Calculated properties

compound  symmetry  functional  remark  result  expt.
Ge1 Si1 V6  Pm-3  r²SCAN  the magnetic order is undecided  largest atomic moment 0.16 μB; magnetisation 0.15 T; size of the spin polarisation at Fermi level 43 %; lead of parallel spins over the best other order 4 meV per magnetic atom  -
Fe2 Si3 W3  P63/mcm  r²SCAN  the magnetic order is undecided  largest atomic moment 2.20 μB; magnetisation 0.48 T; size of the spin polarisation at Fermi level 59 %; lead of parallel spins over the best other order 2 meV per magnetic atom  -
T′-lanthanum cuprate  I4/mmm  r²SCAN  -  largest atomic moment 0.48 μB; magnetisation 0.00 T; lead of parallel spins over the best other order -41 meV per magnetic atom  La2CuO4 (Cmce): ordered moment = 0.6 μB (for Cu, neutron diffraction)
In31 Mo1 S32 Te16  Cm  r²SCAN+rVV10  the magnetic order is undecided  largest atomic moment 1.75 μB; magnetisation 0.01 T; lead of parallel spins over the best other order 0.0 meV per magnetic atom  -
CaY3  P63/mmc  r²SCAN  -  largest atomic moment 0.38 μB; magnetisation 0.00 T; size of the spin polarisation at Fermi level 0.00 %; lead of parallel spins over the best other order -8 meV per magnetic atom  -
Fe1 K2 Na1 O3  C2/m  r²SCAN  -  largest atomic moment 3.52 μB; magnetisation 0.00 T; lead of parallel spins over the best other order -106 meV per magnetic atom  -
As12 Be8 P4 Si7 W1  P1  r²SCAN  the magnetic order is undecided  largest atomic moment 1.02 μB; magnetisation 0.04 T  -
α-copper(II) orthovanadate  -  r²SCAN+U  -  largest atomic moment 0.72 μB; magnetisation 0.00 T; lead of parallel spins over the best other order -5 meV per magnetic atom  -
La3 O10 U2  Cm  r²SCAN+U  -  largest atomic moment 0.88 μB; magnetisation 0.05 T; lead of parallel spins over the best other order 114 meV per magnetic atom  -
Cr1 Ge1 Rh1  P-62m  r²SCAN  -  largest atomic moment 3.39 μB; magnetisation 0.33 T; size of the spin polarisation at Fermi level 31 %; lead of parallel spins over the best other order -172 meV per magnetic atom  -
Eu1 Y1  P-3m1  r²SCAN  -  largest atomic moment 7.38 μB; magnetisation 1.16 T; size of the spin polarisation at Fermi level 62 %; lead of parallel spins over the best other order 9 meV per magnetic atom  -
As2 Na2 O1 Ti2  I4/mmm  r²SCAN  -  largest atomic moment 0.49 μB; magnetisation 0.00 T; lead of parallel spins over the best other order -20 meV per magnetic atom  -
Ga1 Ni1 O3  P-1  r²SCAN  the magnetic order is undecided  largest atomic moment 0.87 μB; magnetisation 0.00 T; lead of parallel spins over the best other order -1 meV per magnetic atom  -
GdCo2B2C  I4/mmm  r²SCAN  -  largest atomic moment 6.91 μB; magnetisation 0.00 T; size of the spin polarisation at Fermi level 0.00 %  -
BiIn11W12O48  Cmmm  r²SCAN+U  the magnetic order is undecided  largest atomic moment 0.45 μB; magnetisation 0.16 T; lead of parallel spins over the best other order 0.0 meV per magnetic atom  -
C2 Mo1 Pu1  Pnma  r²SCAN  -  largest atomic moment 3.92 μB; magnetisation 0.00 T; size of the spin polarisation at Fermi level 0.00 %; lead of parallel spins over the best other order -60 meV per magnetic atom  -